DFT results

When LiCrSi2O6 (C2/c) (without spin polarization) is calculated with r2SCAN+rVV10, the volume is 9.7 Å³ per atom. When LiCrSi2O6 (C2/c) is measured, the volume is 10.15 Å³/atom (335 K, diffraction).

We ran PBEsol on Ge5Si (P2/m) and found that its formation energy is 0.01 eV per atom.